Computed values

formula	symmetry	case	measured	method	result
In3PdCa3Ge2	#157	-	-	DFT-PBEsol	density of states within about 0.4 eV of the Fermi level 0.336 states/eV per atom
TaSi6C7	#160	-	-	optB88-vdW	density of states within about 0.4 eV of the Fermi level 0.153 states/eV per atom
In3Ga2P2Sb3	C2	neutral P vacancy, 30-atom cell	-	DFT (LDA)	theoretical gap between filled and empty levels 0.000 eV
L12 InPt3(111) surface	-	thickness t = 4.6 Å	-	DFT (r2SCAN)	work function 4.98 eV
ordered Hf0.5Ti0.5B2(100) surface	#119	thickness t = 6.4 Å	-	DFT (r2SCAN)	surface energy 3.80 J/m²
Hf2Ge(101) surface	#140	thickness t = 6.1 Å	bulk Hf2Ge (I4/mcm): band gap = 0 eV (metallic, no gap)	hybrid DFT (HSE06)	theoretical band gap 0.00 eV
AgAuIn2Te8	P-1	-	-	DFT-PBEsol	formation energy -0.10 eV per atom
wurtsalt ZnZrN2	P3m1	-	-	DFT (r2SCAN)	theoretical smallest direct gap 3.103 eV